First-principles data

AlSiGeTaO8 (I-4m2, #119), +1% biaxial strain in the (001) plane, other dimensions held | DFT (LDA) (remark: doubtful) | hole mass (harmonic mean over directions) 1.418 m_e
theta-Al2O3 (C2/m), -2% uniaxial strain along [001] | mBJ | hole mass (harmonic mean over directions) 4.088 m_e
W2Mo2SSe7 (P3m1), -2.4% biaxial strain in the (0001) plane, other dimensions held | GFN1-xTB (tight binding) | hole mass (harmonic mean over directions) 1.210 m_e | energy relative to the unstrained cell 13.12 meV/atom | mean in-plane stress, positive in tension -4.826 GPa
MgGeO2 (P4mm) | SCAN (remark: doubtful) | hole mass (harmonic mean over directions) 1.852 m_e
BaPbZr2O6 (P4/mmm), +1.6% uniaxial strain along [001] | DFT-PBEsol (remark: doubtful) | hole mass (harmonic mean over directions) 1.524 m_e
LiLaTi2O6 (I-42m, #121) | DFT-r2SCAN (remark: doubtful) | hole mass (harmonic mean over directions) 2.199 m_e
cubic perovskite YAlO3, at 2.5 GPa | LDA (VWN) | hole mass (harmonic mean over directions) 0.731 m_e
Ca2OF2 (Cmmm, #65), at 4.5 GPa | PBE+D3 (remark: doubtful) | hole mass (harmonic mean over directions) 2.578 m_e
chalcopyrite CuGaS2 | DFT-PBE | hole mass (harmonic mean over directions) 0.302 m_e; vs measured: hole mass = 0.69 m_e (single crystal, Hall-effect analysis)
SnPbSSe, sheet, +0.75% biaxial strain in its plane | DFT-PBE | hole mass (harmonic mean over directions) 0.212 m_e | energy relative to the unstrained cell 1.141 meV/atom | mean in-plane stress, positive in tension 0.536 N/m
Sc2InGaN4 (Pmm2, #25), +0.5% biaxial strain in the (001) plane | DFT (LDA) (remark: doubtful) | hole mass (harmonic mean over directions) 0.603 m_e
BaSrZr2O6 (Amm2, #38), -1.5% biaxial strain in the (100) plane | DFT-PBEsol (remark: doubtful) | hole mass (harmonic mean over directions) 1.234 m_e
wolframite-type MgWO4 (P2/c), -3% biaxial strain in the (010) plane, other dimensions held | DFT-PBEsol (remark: doubtful) | hole mass (harmonic mean over directions) 2.865 m_e
ZrSSe, sheet, +0.5% biaxial strain in its plane | GFN1-xTB (tight binding) | hole mass (harmonic mean over directions) 0.496 m_e | energy relative to the unstrained cell 0.427 meV/atom | mean in-plane stress, positive in tension 0.319 N/m
InAl2F9 (P4/mmm, #123), at 1.5 GPa | DFT (LDA) | hole mass (harmonic mean over directions) 2.753 m_e
TaNbO5 (P2_1/m, #11) | DFT-PBE | hole mass (harmonic mean over directions) 2.083 m_e
Ba2TiSnO6 (P4/mmm), +1% biaxial strain in the (001) plane | DFT-PBE (remark: doubtful) | hole mass (harmonic mean over directions) 1.160 m_e
Ga2ScAlO6 (P1), +1.5% biaxial strain in the (100) plane | DFT (LDA) | hole mass (harmonic mean over directions) 3.372 m_e
Li2GeMoO6 (R-3, #148), at 4 GPa | DFT-r2SCAN | hole mass (harmonic mean over directions) 1.872 m_e
MgCdZn2S4 (P3m1, #156), -2% uniaxial strain along [0001] | DFT-PBE | hole mass (harmonic mean over directions) 0.527 m_e | energy relative to the unstrained cell 2.635 meV/atom | uniaxial stress, positive in tension -1.792 GPa
ordered Rb0.5Li0.5Se (P6_3/mmc, #194), on the lattice of KLiSe2 | DFT-PBEsol | hole mass (harmonic mean over directions) 0.872 m_e
LuAl3O6 (R3, #146), +1.6% uniaxial strain along [1-100] | DFT-r2SCAN (remark: doubtful) | hole mass (harmonic mean over directions) 2.428 m_e
Sc3In2Al3N8 (Cm, #8) | DFT-PBE | hole mass (harmonic mean over directions) 0.505 m_e
ordered Na0.5Li0.5H (P4/mmm, #123), +1% biaxial strain in the (001) plane | PBE+D3(BJ) | hole mass (harmonic mean over directions) 0.681 m_e | energy relative to the unstrained cell 0.441 meV/atom | mean in-plane stress, positive in tension 0.722 GPa
ordered W0.5Mo0.5O3 (P4cc, #103) | DFT-PBEsol (remark: doubtful) | hole mass (harmonic mean over directions) 1.817 m_e
Ca2TiPbO6 (P4/mmm, #123) | DFT-r2SCAN (remark: doubtful) | hole mass (harmonic mean over directions) 0.519 m_e
Sn3MgO4 (P4mm, #99) | DFT (LDA) | hole mass (harmonic mean over directions) 0.483 m_e
BaPbTi2O6 (P4/mmm, #123), on the lattice of BaPbSn2O6 | r2SCAN+rVV10 (remark: doubtful) | hole mass (harmonic mean over directions) 1.573 m_e
Sr2HfTiO6 (I4/m), +3.6% biaxial strain in the (001) plane | DFT-PBE (remark: doubtful) | hole mass (harmonic mean over directions) 1.673 m_e
W3MoS6Se2 (Imm2), -2% biaxial strain in the (010) plane | GFN1-xTB (tight binding) (remark: doubtful) | hole mass (harmonic mean over directions) 1.071 m_e
InGa2Al2P5 (Imm2), -2.4% biaxial strain in the (010) plane | vdW-DF-cx | hole mass (harmonic mean over directions) 0.265 m_e | energy relative to the unstrained cell 12.80 meV/atom | mean in-plane stress, positive in tension -3.975 GPa
In3Al2BN6 (Cm, #8) | AM05 (remark: doubtful) | hole mass (harmonic mean over directions) 0.499 m_e